DFT results

KVO3 [P4mm] | HSE06 | computed E_g: 1.1 eV; vs experiment: KVO3 (Pbcm): band gap = 3.1 eV (powder, 295 K, diffuse reflectance)
Ba3 Cd1 In2 [P-3m1], pair: Cd In | a learned potential | energy cost of the most favorable two-atom site exchange (ML potential): -0.03 eV | relative energy of the lowest alternative ordering in a small cell (MLIP): -12 meV/atom
VCrSi4 [P4/mmm] | r²SCAN | volume per atom: 12 Å³/atom
Cl1 Ga1 Se1 [Pnnm] | r²SCAN | hole effective mass in the heaviest direction: 3.43 m_0 | splitting between the top two valence bands at the VBM: 0.01 eV | minimum interband spacing to the next-higher band over near-edge electron states: 0.37 eV | minimum VB1–VB2 splitting over states near the VBM: 0.00 eV | mean in-plane m_e* (r²SCAN): 0.28 m_0